Calculated properties

Measurements on Cu2GeS3 (Cc) find a band gap of 1.59 eV (exciton photoluminescence).
Task: estimate the QSGW with the vertex result for Cu2GeS3 (Imm2, #44).
Answer: least direct gap by QSGW with the vertex 0.70 eV